Calculated properties

At the DFT-r2SCAN level, cubic TaMn2 in Fd-3m, cubic shows a bulk modulus of 137 GPa.
At the r2SCAN+rVV10 level, orthorhombic As2S3 in Pmn21, orthorhombic shows a cell volume per atom of 26.3 A^3/atom. In the lab, As2S3 (P21/c) shows a volume of 23.38 Å³/atom (diffraction).